Calculated properties

wurtzite ZnTe in P63mc, +4.5% uniaxial strain along [0001] by DFT (LDA) -> volume per atom 27 Å3/atom; vs measured: unstrained ZnTe (P63mc): volume 27.59 Å³/atom (diffraction)
rhombohedral Al2 Ni5 in R-3m by DFT (r2SCAN) -> N(E) within ~0.2 eV of EF 0.579 states/eV per atom
tetragonal ordered ZnSe0.25Te0.75 in P-4m2 by DFT (r2SCAN) -> frequency of the lowest Γ-point optical mode (negative values denote imaginary frequencies) 50.11 cm^-1, mean phonon thermal conductivity κph at a temperature of 300 K 11.89 W/m-K, κL perpendicular to c at 300 K 12.41 W/m-K, lattice thermal conductivity parallel to c (300 K) 10.87 W/m-K, average lattice thermal conductivity of the isotopically pure crystal at 300 K 12.33 W/m-K
monoclinic Ag1 Al1 O8 Se2 in C2/m by SevenNet-0 (machine-learned potential) -> frequency of the lowest Γ-point optical mode (negative values denote imaginary frequencies) 29.32 cm^-1
Sr2C3 in Pnnm by DFT-PBEsol (remark: without LO-TO splitting) -> highest Γ-point phonon frequency 1653 cm^-1
monoclinic Li2 Sb1 Se4 Y1 in P2/m by DFT-PBEsol -> K0 44 GPa
NiCu2Zn in Fm-3m by DFT (r2SCAN) -> volume per atom 12 Å3/atom; vs measured: NiCu2Zn (P4/mmm): volume 12.01 Å³/atom (diffraction)
monoclinic Cd1 Ge1 K2 S4 in C2 by hybrid DFT (HSE06) -> frequency of the lowest Γ-point optical mode (negative values denote imaginary frequencies) 58.82 cm^-1
tetragonal Mg1 Pb2 S2 Se1 in I4/mmm, at 4 GPa by PET-OMAD-S (machine-learned potential) -> volume per atom 23 Å3/atom
C54 TiGe2 in Fddd, +1% biaxial strain in the (100) plane by DFT-PBEsol -> frequency of the lowest Γ-point optical mode (negative values denote imaginary frequencies) 94.45 cm^-1
orthorhombic Cd1 Hg4 Se3 Te2 in Imm2, biaxial ε∥ = +1.6%, (001) plane by DFT (r2SCAN) -> frequency of the lowest Γ-point optical mode (negative values denote imaginary frequencies) 15.11 cm^-1
cubic In1 Li1 Pt1 Zr1 in F-43m by DD-r²SCANH -> theoretical minimum direct band gap 2.092 eV
orthorhombic Ag2 Cl3 K1 in Immm by GAM -> electron band mass 0.40 m0
monoclinic As6 Ge3 Mg1 Zn2 in C2 by optPBE-vdW -> volume per atom 25 Å3/atom
tetragonal Cu1 Mo4 in I4/m, at the lattice parameters of Mo4Ag by DFT-PBEsol -> ρ(300 K) 48 μΩ·cm
Pd2CuAl in Cmmm by r²SCAN+SOC -> volume per atom 14 Å3/atom
monoclinic Ru1 Ta1 W2 in Pm by DFT (r2SCAN) -> formation energy per atom 0.0 eV atom⁻¹
orthorhombic La2 Pt1 Sn3 in Imm2 by TM (remark: doubtful: it includes the strain energy of another functional's geometry) -> formation energy per atom -0.8 eV atom⁻¹
orthorhombic ordered ScSb0.2P0.8 in Immm, at the lattice parameters of Y5SbP4 by MACE-MPA-0 (machine-learned potential) -> frequency of the lowest Γ-point optical mode (negative values denote imaginary frequencies) 17.84 cm^-1
orthorhombic ordered In0.75Ga0.25P in Amm2, at the lattice parameters of In3GaAs4 by hybrid DFT (HSE06) -> theoretical energy gap 0.8 eV; vs measured: In0.75Ga0.25P (P63mc): band gap 1.6 eV (nanostructure, 10 K, photoluminescence assigned to band-to-band emission)
2H-SnS2 in P-3m1, +1.2% shear strain between [0001] and [11-20] by rev-vdW-DF2 -> energy difference ΔE with respect to the unstrained lattice 0.106 meV atom⁻¹, σ_shear 0.123 GPa
Co3Ag2Ni in C2/m by DFT-PBEsol -> average Ni-site bond length (12 nearest neighbors) 2.672 Å
monoclinic Cd5 S4 Se2 Zn1 in Cm by HISS+SOC -> theoretical energy gap 2.3 eV
orthorhombic Ni1 Pt2 Zn1 in Cmmm by hybrid DFT (HSE06) -> frequency of the lowest Γ-point optical mode (negative values denote imaginary frequencies) 51.61 cm^-1